orthorhombic Y$_{3}$Ni$_{2}$Si$_{2}$ (yttrium nickel silicide) (Immm) by r2SCAN+rVV10 → formation energy -0.74 eV per atom
W3Mo3Al2 (R32) by r2SCAN+rVV10 → density of states within about 0.4 eV of the Fermi level 0.380 states/eV per atom
orthorhombic intermetallic Nb$_{3}$VAu$_{2}$ (Amm2) by PET-OMat-S (machine-learned potential) → transverse speed of sound in a polycrystal 2.000 km/s, elastic Debye temperature 260.2 K
trigonal ZrNb$_{3}$CN$_{3}$ (P3m1) by PBEsol → bulk modulus 312 GPa
orthorhombic Cd$_{2}$OSe (Cmc2$_{1}$), (100) face, 3.7 Å slab by r2SCAN → ionization energy 6.01 eV
A15 V$_{3}$Ir, Pb at the Ir position, 12.5% Pb-doped by r2SCAN → density of states within about 0.4 eV of the Fermi level 0.842 states/eV per atom
1T'-WTe$_{2}$ (P2$_{1}$/m), 2D sheet, layer count 3 by r2SCAN+D3(BJ) → work function 4.61 eV; vs measured: WTe2 (Pmn21): work function = 4.9 eV ((001) face, laser ARPES)
Lu2Zr2O7 (C2/m), (110) surface, 5.4 Å film by PBEsol → theoretical band gap 3.33 eV
Li2MnF5 (P-1), O substituting for F (next to 2 Li and 2 Mn), 1 in 20 by PBEsol+U → net spin moment of the cell 1 μB, largest spin moment on one atom 3.771 μB
AgInTe2 (P-4m2) by AM05 → theoretical gap between filled and empty levels 0.000 eV
CaSn2O3 (Pnma) by SevenNet-0+D3(BJ) (machine-learned potential) → volume 18.4 Å³ per atom
Pb6SSe4Te (P1), neutral S interstitial, 36-atom cell, from the pure elements by HSE06 (remark: doubtful: it includes the strain energy of another functional's geometry) → formation energy 1.31 eV
IrCo7Ni2 (C2/m) by PBEsol → theoretical band gap 0.00 eV
AlB2-type ZrB$_{2}$ by MS-B86bl (remark: doubtful: it includes the strain energy of another functional's geometry) → formation energy -1.04 eV per atom; vs measured: formation enthalpy = -76.7 kcal/mol (298 K)
tetragonal intermetallic Ti$_{3}$Pd$_{5}$ (P4/mmm), Hf at the Pd position (next to 9 Pd and 5 Ti), 1 in every 20 substituted by PBEsol → substitution energy 1.57 eV
monoclinic Hf$_{2}$Ti$_{2}$SnS$_{10}$ (hafnium titanium tin sulfide) (C2/m) by PET-MAD-S 1.6+D3(BJ) (machine-learned potential) → volume 21.2 Å³ per atom
L21 MnCo$_{2}$Al, (110) face, 9.9 Å slab by PBEsol → work function 4.81 eV
monoclinic GeSSe (P2$_{1}$/c), 2D sheet, 1 ML by HSE06+D3 → theoretical smallest direct gap 3.397 eV
hexagonal Hf$_{4}$C$_{2}$SbTe (P$\bar{6}$m2), B at the C position, 1 in every 8 substituted by rVV10 → substitution energy 0.33 eV
tetragonal intermetallic ZrTi$_{3}$Au$_{4}$ (P4mm), neutral O interstitial, 32-atom cell, chemical potentials of the pure elements by BEEF-vdW (remark: doubtful: it includes the strain energy of another functional's geometry) → formation energy -4.17 eV
monoclinic K1 O6 Ti3 (No. 11) by r2SCAN → volume 12.0 Å³ per atom
trigonal HfZrCN (P3m1), neutral antisite Zr on the Hf sublattice (site 1 of 3), supercell size: 36 atoms by HSE03 → density of states within about 0.4 eV of the Fermi level 0.199 states/eV per atom
monoclinic Cs$_{2}$CaCd$_{2}$S$_{4}$ (cesium calcium cadmium sulfide) (C2/m), (010) face, 4.2 Å slab by r2SCAN+D3(BJ) → theoretical band gap 2.24 eV
TlScGeBr6(11-20) (P312), 3.5 Å film by r2SCAN → electron affinity 3.90 eV